{"compound": "VNbN2", "space_group": "P-6m2", "system": "(11-20) surface, 4.3 Å film", "method": "PET-OMat-S (machine-learned potential)", "surface energy [J/m²]": 2.6}
{"compound": "monoclinic zirconia", "system": "H dopant on an O site (3-fold site), 1 of 16 replaced", "method": "PBEsol", "remark": "doubtful: the moment doesn't fit the electron count, so bands are partly filled on this k-mesh", "theoretical widest gap near the Fermi level [eV]": 3.616, "theoretical gap between filled and empty levels [eV]": 0.000, "expt.": "undoped ZrO2 (P21/c): band gap = 5.5 eV"}
{"compound": "Sb4SSeTe4", "space_group": "Cm", "method": "LDA", "theoretical band gap [eV]": 0.3}
{"compound": "monoclinic Al1 As1 Ga3 In1 Sb4", "space_group": "Cm, monoclinic", "method": "PET-OMat-S (machine-learned potential)", "shear modulus (Hill average) [GPa]": 26.31, "Young's modulus (Hill average) [GPa]": 66.06, "highest zone-centre vibration of the computed cell [cm⁻¹]": 303.1, "energy of mixing from Ga3Al2AsSb4 and Ga3In2AsSb4 in the Cm structure [meV/atom]": 1.120, "Poisson's ratio (Hill average)": 0.255, "Vickers hardness (empirical estimate) [GPa]": 3.973}
{"compound": "In4P3As", "space_group": "R3m", "system": "Pb substituting for In (site 3 of 4), 1 in 16", "method": "WC", "remark": "doubtful: it includes the strain energy of another functional's geometry", "substitution energy [eV]": 1.4}
{"compound": "trigonal Au1 S1 Sc1 Se1", "space_group": "P3m1, trigonal", "system": "2D form, 2 ML", "method": "PBE+D3(BJ)", "theoretical band gap [eV]": 0.0}
{"compound": "alpha-zirconium", "system": "(0001) facet, t_film = 7.7 Å", "method": "LDA", "work function [eV]": 4.7, "expt.": "Zr (P63/mmc): work function = 4.05 eV (thermionic)"}
{"compound": "CdI2-type titanium ditelluride", "system": "2D form, 1-layer-thick film", "method": "PBE+D3(BJ)", "cleavage energy [J/m²]": 0.6}